Simulation summary

With r2SCAN, we obtain for tetragonal Sc4MoN4 (No. 139) an atomic volume of 12.2 A^3/atom. With r²SCAN+rVV10, we obtain for monoclinic NbCO4 (No. 14) an atomic volume of 13.1 A^3/atom. With r2SCAN, we obtain for triclinic Hf6V2Ge (No. 1) an atomic volume of 19.5 A^3/atom. With r2SCAN, we obtain for monoclinic scandia (Sc2O3) (No. 7) (spin-paired calculation) an atomic volume of 12.1 A^3/atom. In the lab, Sc2O3 (Ia-3) shows a volume of 11.96 Å³/atom (diffraction).